{"compound": "L12 Pt3Sn", "space_group": "Pm-3m", "system": "at 9 GPa", "method": "DFT (PBEsol)", "remark": "without LO-TO splitting", "highest optical phonon frequency at Γ [cm⁻¹]": 194}
{"compound": "D022 VAl₃", "method": "MACE-MPA-0 (machine-learned potential)", "remark": "without LO-TO splitting", "highest optical phonon frequency at Γ [cm⁻¹]": 330}
{"compound": "InAuPdAg", "space_group": "P3m1, No. 156", "method": "SevenNet-0 (machine-learned potential)", "remark": "without LO-TO splitting", "highest optical phonon frequency at Γ [cm⁻¹]": 180}
{"compound": "MgCdSe2", "space_group": "P3m1", "method": "DFT (PBEsol)", "remark": "without LO-TO splitting", "highest optical phonon frequency at Γ [cm⁻¹]": 270}
{"compound": "zinc blende BeS", "space_group": "F4̄3m, No. 216", "system": "uniaxial strain ε = -1.5% along [111]", "method": "DFT (PBEsol)", "remark": "without LO-TO splitting", "highest optical phonon frequency at Γ [cm⁻¹]": 596}
{"compound": "zinc blende AlAs", "system": "biaxially strained by +0.75% in the (110) plane", "method": "CHGNet 0.3.0 (machine-learned potential)", "remark": "without LO-TO splitting", "highest optical phonon frequency at Γ [cm⁻¹]": 219, "experiment": "unstrained AlAs (zinc blende, F-43m): highest zone-centre phonon 363 cm⁻¹ (Raman)"}
{"compound": "zinc-blende CdTe", "space_group": "F-43m", "system": "+2% biaxial strain in the (001) plane, other dimensions held", "method": "LAK", "remark": "without LO-TO splitting", "highest optical phonon frequency at Γ [cm⁻¹]": 121, "experiment": "unstrained CdTe (F-43m): highest zone-centre phonon 141 cm⁻¹ (Raman scattering)"}
{"compound": "ordered Hg₀.₅Zn₀.₅S", "space_group": "R3m, No. 160", "method": "DFT (PBEsol)", "remark": "without LO-TO splitting", "highest optical phonon frequency at Γ [cm⁻¹]": 324}